Calculated properties

r²SCAN-L run on PbF2 [Fm-3m] finished: E_f = -2.49 eV/atom; vs lab value: formation enthalpy = -675.99 kJ/mol (β, 298.15 K)
B3LYP run on empressite (AgTe) (remark: it relaxed far from the starting structure) finished: calculated band-gap energy = 0.78 eV; vs lab value: band gap = 0.73 eV (orthorhombic)
r²SCAN0 run on wolframite-type MnO4W (remark: without LO-TO splitting) finished: maximum zone-center phonon frequency (no LO-TO splitting) = 930 cm⁻¹; vs lab value: highest zone-centre phonon = 885 cm⁻¹ (wolframite, highest Raman-active mode (Ag); infrared modes not listed, Raman spectroscopy)
BEEF-vdW run on NZP-type O12P3RbTi2 finished: second-order elastic constant C33 = 213 GPa, second-order elastic constant C44 = 76.1 GPa, second-order elastic constant C66 = 48.6 GPa
revPBE run on GeIn2Li2Se6 [Cc, #9] finished: E_f = -0.68 eV/atom
AM05 run on DyCuGe [P63mc] finished: E_f = -0.72 eV/atom
RPA run on rock-salt CsF [Fm-3m, #225], r²SCAN-relaxed geometry finished: bulk elastic modulus = 27 GPa; vs lab value: bulk modulus = 23.5 GPa (NaCl structure, 298 K, adiabatic)
r²SCANh run on beta-FeO4S finished: a-axis lattice constant = 8.704 Å, cell length b = 6.775 Å, c = 4.792 Å; vs lab value: a = 8.704, b = 6.801, c = 4.787 Å (293 K, diffraction, on the paper's own axes)
PBE+D3 run on KBaB5O9 [P21/c] finished: a-axis lattice constant = 6.712 Å, cell length b = 14.548 Å, c = 8.460 Å, lattice parameter β = 104.74 °
PET-OMat (a learned potential that was trained on PBE), at its own relaxed structure and not DFT's run on Cl2Cr [Pnnm, #58] finished: cell volume per atom = 25.3 A^3/atom; vs lab value: volume = 23.00 Å³/atom (diffraction)
r²SCANh run on MnP-type PtGe [Pnma] finished: cell volume per atom = 16.3 A^3/atom; vs lab value: volume = 16.08 Å³/atom (diffraction)
r²SCANh run on In3Lu5 [P63/mcm, #193] finished: E_f = -0.47 eV/atom
r²SCAN+rVV10 run on Re3B [Cmcm] finished: cell volume per atom = 12.2 A^3/atom; vs lab value: volume = 12.21 Å³/atom (diffraction)
r²SCAN+rVV10 with independent particles and HSE06's gap run on paraelectric ISSb [Pnma, #62], geometry optimized at the r²SCAN+rVV10 level finished: high-frequency dielectric constant = 9.49; vs lab value: ISSb (phase not stated): electronic permittivity = 10 (along c, 295 K)
r²SCAN0 run on X2 phase O5SiY2 finished: E_f = -3.72 eV/atom; vs lab value: formation enthalpy = -2868 kJ/mol (high-temperature drop solution calorimetry)
vdW-DF2 run on dimorphite (As4S3) [Pnma, #62] finished: a-axis lattice constant = 9.337 Å, cell length b = 8.717 Å, c = 10.617 Å; vs lab value: a = 11.21, b = 9.9, c = 6.58 Å (diffraction, on the paper's own axes)
HSE06+D3 run on CsGdHgSe3 [Cmcm, #63] (remark: in its own antiferromagnetic order) finished: magnetic moment = 0.00 Bohr magnetons per atom
revPBE+D3 run on AlB2-type B2Sc finished: bulk elastic modulus = 204 GPa; vs lab value: bulk modulus = 196 GPa (powder, high-pressure X-ray diffraction)
vdW-DF-cx run on Ni2MnIn [Fm-3m] finished: m_spin(Ni) = 0.35 μB, m_spin(Mn) = 3.47 μB; vs lab value: ordered moment = 0.2 μB (for Ni, 50 K, neutron powder diffraction), ordered moment = 3.7 μB (for Mn, 15 K, XMCD)
HSE06 with spin-orbit coupling run on InNaO6Te2 [Pbca, #61], r²SCAN-relaxed geometry finished: calculated band-gap energy = 4.29 eV
r²SCAN+U run on NiO [Fm-3m] finished: cell volume per atom = 9.2 A^3/atom; vs lab value: volume = 9.12 Å³/atom (diffraction)
HSE06 run on monazite O4PSm finished: a-axis lattice constant = 6.352 Å, cell length b = 6.908 Å, c = 8.045 Å, lattice parameter β = 125.84 °; vs lab value: b = 6.888 Å (diffraction, on the paper's own axes)
HSE06+D3 run on BiO12P3Pb3 [Cc, #9] finished: E_f = -1.99 eV/atom
HISS run on rock-salt AgCl [Fm-3m, #225], r²SCAN-relaxed geometry finished: calculated Eg (direct) = 5.30 eV; vs lab value: smallest direct gap = 5.15 eV (single crystal, direct transition at zone centre)
HSE06 run on ferroelectric LiO3Ta [R3c, #161] finished: E_f = -2.80 eV/atom; vs lab value: formation enthalpy = -1416 kJ/mol (rhombohedral, powder, 298 K, oxide melt solution calorimetry with thermochemical cycle)
r²SCAN run on Ba2NbO6Tb [I4/m, #87], geometry optimized at the r²SCAN+rVV10 level (remark: of the electrons alone, at long wavelengths) finished: optical index n = 2.12, optical birefringence = 0.0150
optB86b-vdW run on A15 Nb3Sn [Pm-3n, #223] finished: E_f = -0.18 eV/atom; vs lab value: NbSn0.3333 (alloy, Pm-3n): formation enthalpy = -21.59 kJ/mol (298 K, Knudsen effusion mass spectrometry at high temperature)
r²SCAN0 run on CrF2 [P21/c, #14] finished: calculated band-gap energy = 5.05 eV
OFR2 run on Heusler AlNi2Zr finished: magnetic moment = 0.00 Bohr magnetons per atom
G0W0 and the Bethe-Salpeter equation, for the lowest exciton, which may be dark or indirect run on CaN2Si [Pbca, #61], r²SCAN-relaxed geometry finished: calculated optical energy gap = 4.91 eV; vs lab value: optical gap = 4.16 eV (orthorhombic, powder, diffuse reflection spectrum)
LAK run on rock-salt EuS [Fm-3m] finished: bulk elastic modulus = 55 GPa; vs lab value: bulk modulus = 61 GPa (298 K)
r²SCAN run on BaIn2La2Se7 [Pbam, #55] finished: cell volume per atom = 28.1 A^3/atom